Calculated properties

Task: estimate the HSE12s result for NiTi4Hf2Sb in Pm.
Answer: atomic volume 18 A^3/atom

Q: What does r2SCAN give for wurtzite MgTe (uniaxial strain ε = -1.5% along [11-20])?
A: The effective mass of electrons is 0.19 m0.

Task: estimate the HSE06 result for Sc2Ca3O6 in I4/mmm.
Answer: calculated smallest direct gap 4.420 eV

Task: estimate the r2SCAN result for Sc4BP2 in I4/mmm.
Answer: atomic volume 19 A^3/atom

Q: What does PET-OMAD-S+D3(BJ) (machine-learned potential) give for Cs2BaTe2 in Ibam?
A: The atomic volume is 51 A^3/atom.

Q: What does r2SCAN give for Ir4LaCaAs4 in P4/mmm ((001) plane strained biaxially by +4.5%) (remark: doubtful)?
A: The density of states within about 0.2 eV of the Fermi energy is 0.726 states/eV per atom.

Q: What does LDA give for Ga2PtMn in P4/mmm (remark: not the ground state)?
A: The calculated Eg is 0.0 eV.

Task: estimate the PBEsol result for LaMnTiSi2 in I-4m2.
Answer: magnetic moment 0.3 μ_B/atom

Q: What does r2SCAN+SOC give for Re3Pt12Cu in P4/mmm (+3% shear strain between [001] and [100])?
A: The density of states within about 0.4 eV of the Fermi energy is 1.044 states/eV per atom.

Q: What does MACE-MPA-0 (machine-learned potential) give for Ni2AuIn2 in P3m1 (remark: without LO-TO splitting)?
A: The highest optical phonon frequency at Γ is 204 cm⁻¹.

Task: estimate the HSE12s+SOC result for AlIrLu in P-62m ((0001) plane strained biaxially by -2.4%).
Answer: calculated Eg 0.0 eV

As measured, C15H10O2 (P-1) has a volume of 9.78 Å³/atom (296 K, diffraction).
Task: estimate the BEEF-vdW result for C15H10O2 in P-1.
Answer: atomic volume 11 A^3/atom

Q: What does MACE-MPA-0 (machine-learned potential) give for Zn2HgSnS4 in I-42m?
A: The softest optical mode frequency at q = 0 (negative if unstable) is 39.80 cm⁻¹.

Q: What does optB88-vdW give for Hf3GeO in Cmcm (uniaxial strain ε = +1.2% along [100])?
A: The density of states within about 0.2 eV of the Fermi energy is 0.316 states/eV per atom.

Task: estimate the PBEsol result for CoRuBa2O6 in C2/m (in the Sr2RuCoO6 lattice).
Answer: density of states within about 0.2 eV of the Fermi energy 0.790 states/eV per atom, spin polarization near the Fermi level 34.02 % and largest local magnetic moment (spin contribution) 1.400 μ_B

Task: estimate the PET-OMat-S (machine-learned potential) result for GaZnNi4Hf2 in P-3m1 (uniaxial strain ε = +1.6% along [1-100]).
Answer: atomic volume 14 A^3/atom